DFT results

At the DD-r2SCANH+SOC level, rhombohedral Sn2PbSrO6 in R3 (-0.8% uniaxial strain along [0001]) shows a computed band gap of 4.34 eV.

According to PET-OMat-S (machine-learned potential), ZrTiAl6 in P-6m2 has a volume per atom of 16.7 A^3/atom.

Experiment gives WMnBa2O6 (Fm-3m) an ordered moment of 4.5 μB (cubic double perovskite, for Mn, 2 K, neutron powder diffraction). At the WC level, double perovskite WMnBa2O6 (remark: not the ground state) shows a largest single-site spin moment (m_max) of 4.508 Bohr magnetons.

According to GGA-PBEsol, BaMgCu2Al2 in P-3m1 has a stiffness matrix element C33 of 95.56 GPa, a stiffness matrix element C44 of 22.24 GPa, a Poisson's ratio νH in the Hill approximation of 0.266, a longitudinal wave speed cL in a polycrystal of 4.624 km s⁻¹, a polycrystalline transverse sound velocity of 2.610 km s⁻¹ and a θD^el of 313.1 K.

According to LDA, KGaSnS4 in I-4 (+1.5% biaxial strain in the (001) plane) has a volume per atom of 26.6 A^3/atom.

At the TPSS level, AgZnSn in F-43m shows a formation enthalpy of 0.09 eV per atom.

According to HSE, Ru2Co2Ni in P2/m (-1% biaxial strain in the (001) plane) has a computed band gap of 0.00 eV.

At the OFR2 level, tetragonal Cu4ZrMg2Ge in P4/mmm shows a formation enthalpy of -0.03 eV per atom.

According to PET-OMat-S (machine-learned potential), tetragonal Cd3ZnBa in I4mm (on the lattice of BaZnIn3) has a lowest ω_opt(Γ) (< 0 if imaginary) of 43.25 1/cm.

As measured, Ag3K3As2 (R-3m) has a volume of 27.64 Å³/atom (diffraction). According to GGA-PBEsol, rhombohedral Ag3K3As2 in R-3m has a volume per atom of 26.8 A^3/atom.

According to optPBE-vdW, monoclinic In2MgCl4 in C2/m has a volume per atom of 27.5 A^3/atom.

As measured, unstrained RuSi (P213) has a band gap of 0.26 eV (electrical transport). According to vdW-DF3-opt2, FeSi-type RuSi (+0.5% uniaxial strain along [110]) has a computed Eg (direct) of 0.343 eV.

At the GGA-PBEsol level, HfTaGa in P4/nmm (remark: doubtful: the cell is unstable against strain in DFT) shows a stiffness matrix element C11 of 165.1 GPa, a stiffness matrix element C12 of 182.6 GPa, a stiffness matrix element C13 of 90.39 GPa, a stiffness matrix element C33 of 313.9 GPa and a stiffness matrix element C44 of 73.87 GPa.

At the r2SCAN+D3(BJ) level, monoclinic BiSbTe5 in Cm (-3% uniaxial strain along [010]) (remark: without LO-TO splitting) shows a highest optical phonon frequency at Γ of 184 1/cm.

According to SevenNet-l3i5 (machine-learned potential), cubic BiNaRbKF6 in F-43m (on the lattice of KRbNaInF6) has a lowest ω_opt(Γ) (< 0 if imaginary) of -101.2 1/cm.

At the rVV10 level, trigonal ordered ReSSe0.5Te0.5 in P3m1 shows a volume per atom of 20.2 A^3/atom.